Simulation summary

Compound; Symmetry; Case; Functional; Remark; Calculated band gap [eV]; expt.
calcite-type AlBO3; -; -; GGA-PBE; -; 5.85; -
monoclinic AlLi2MgNaS4; Cc; -; r2SCANh; -; 4.83; -
orthorhombic KNaO2Pd; Imm2; -; HSE; -; 3.26; -
monoclinic Cl6KMn2; Pc; -; r²SCAN; -; 0.00; -
trigonal C2ClY3; P-3m1; -; r²SCAN; -; 0.50; -
tetragonal AgCl2Cs; P4/nmm; -; r2SCAN+rVV10; -; 2.88; AgCl2Cs (Cmcm): optical gap 4.38 eV (powder, indirect, microcrystals grown with NaCl additive (Na/Ag = 0.5), Tauc plot)
rhombohedral double perovskite O6Pb2ScTa; -; -; r²SCAN; -; 3.49; -
TlCl; P63/mmc; -; HSE; -; 3.03; TlCl (Pm-3m): band gap 3.2 eV (single crystal, luminescence excitation spectra)
beta-LiNaO4S; -; -; DD-r2SCANH; -; 10.66; -
SrSiO3; Pm-3m; -; r²SCAN; -; 3.80; -
CaHfF6; Cmcm; -; HSE; -; 9.39; -
rhombohedral AgScSe2; R-3m; -; r2SCAN+D4; -; 1.28; -
AgBiW2O8; I-4; -; HSE; -; 3.88; -
triclinic Co3F12Li2; P1; -; r2SCAN+U; -; 1.30; -
V3O7; P21/m; -; HSE; -; 0.00; -
Ho3W2B10; P6/mmm; -; GGA-PBE; 4f levels left out; 0.00; -
tetragonal Au2BrCl; I41md; -; G0W0 with spin-orbit coupling; -; 2.51; -
orthorhombic AlH4Na; Cmc21; no spin; r²SCAN; -; 2.51; -
rhombohedral CsF6P; R-3m; -; r2SCAN0; -; 11.37; -
CsTl4Sr2I9; Cm; -; HSE; -; 3.05; -
hexagonal InMnNaS3; P63mc; -; r²SCAN; -; 1.72; -
rhombohedral S3SbTl3; R3m; start: r²SCAN; GW (G₀W₀@r2SCAN); -; 2.17; band gap 1.78 eV (optical spectroscopy)
trigonal Ag3CsO2; P-3m1; -; HSE; -; 2.59; -
tetragonal CuGaI4; I-4; -; HSE; -; 2.76; -
hexagonal H3Sr2; P63/mmc; -; HSE; -; 0.00; -
tetragonal Bi2Br3CuO2; P-42m; -; HSE; -; 1.44; -
monoclinic BeF2O5P2; C2/c; -; r2SCAN+rVV10; -; 6.96; -
trigonal Ga2Mn2Se5; P-3m1; -; HSE; -; 0.74; -
orthorhombic Mn3S4Tl2; Ibam; -; r2SCAN+rVV10; -; 1.54; -
tetragonal Br6O2Rb8; I4/mmm; start: HSE06; GW (G₀W₀@HSE06); -; 4.69; -
tetragonal LiN2Nb; I41md; -; HSE; -; 1.84; -
rhombohedral F3LiSn; R-3; -; HSE06+D3; -; 3.32; -